Simulation summary

Crystal & Space group & Case & Method & Remark & Result & observed \\
\hline
Mg3Cd3Zn6Se11S & P31m, trigonal & - & PBEsol & - & theoretical electronic band gap 0.90 eV & - \\
aluminum diboride & - & slab cut parallel to the (11-20) plane, approximately 8 Å thick & WC & - & E_vac − EF 4.95 eV & - \\
tetragonal yttrium phosphate & - & - & PBE0 & - & theoretical minimum direct energy gap 8.790 eV & band gap = 8.1 eV \\
CdZnSe2 & P3m1, trigonal & P substituting for Se (next to 3 Cd and 1 Zn), 1 out of 18 & HSE06 & - & total spin moment ms of the cell 1 μ_B; largest atomic spin magnetic moment 0.202 μ_B & - \\
germanium telluride & Ibam, orthorhombic & - & PET-OMat-S (machine-learned potential) & doubtful: it includes the strain energy of another functional's geometry & E_f -0.01 eV/atom & GeTe (R3m): formation enthalpy = -32.64 kJ/mol (298 K) \\
zinc metastannate & R32, rhombohedral & Al substituting for Sn, 1 out of 8 & PBE & doubtful: the moment doesn't fit the electron count, so bands are partly filled on this k-mesh & total spin moment ms of the cell 0.890 μ_B; largest atomic spin magnetic moment 0.075 μ_B & - \\
In3GaSe4 & P3m1, trigonal & neutral Se vacancy defect (site 3 of 4), pure-element reservoirs, 32-atom supercell & LDA & doubtful: it includes the strain energy of another functional's geometry & formation enthalpy 2.33 eV & - \\
SnGe2SeTe2 (11-20) & P3m1, trigonal & t_film = 8.5 Å & LDA+SOC & - & theoretical minimum direct energy gap 0.767 eV & - \\
La2Bi & I4/mmm, tetragonal & - & AM05 & - & D(E) averaged from about 0.2 eV below to about 0.2 eV above EF 1.338 states/eV per atom & - \\
B1 lead sulfide & - & - & LDA & - & theoretical largest gap near EF 0.258 eV; theoretical energy gap between occupied and unoccupied states 0.258 eV & band gap = 0.41 eV (powder, diffuse reflectance) \\
gold(I) bromide & P42/ncm, tetragonal & two-dimensional crystal, layer count 1 & PBE+D3(BJ) & - & theoretical electronic band gap 1.91 eV & - \\
tantalum pentoxide & Pmmn, orthorhombic & - & PBE0 & - & theoretical largest gap near EF 4.464 eV; theoretical energy gap between occupied and unoccupied states 4.464 eV & Ta2O5 (phase not stated): band gap = 3.9 eV \\
Li2AuSn & F-43m, cubic & - & PET-OMat-S (machine-learned potential) & - & E_f -0.55 eV/atom & - \\
TiPtSSe3 & P3m1, trigonal & neutral Se vacancy defect (site 3 of 3), pure-element reservoirs, 24-atom supercell & SevenNet-l3i5 (machine-learned potential) & doubtful: it includes the strain energy of another functional's geometry & formation enthalpy 0.99 eV & - \\
V2FePd & P4/mmm & (110) surface, 7.6 Å film & PBE & doubtful & average nearest-neighbor distance 2.444 Å; slab thickness between the outermost nuclei 5.840 Å; min. internuclear distance 2.320 Å & - \\
VReSi4 & - & slab cut parallel to the (100) plane, film thickness ca. 8 Å, Miller indices {001} referred to the underlying tetragonal lattice & r²SCAN & - & D(E) averaged from about 0.2 eV below to about 0.2 eV above EF 0.554 states/eV per atom & - \\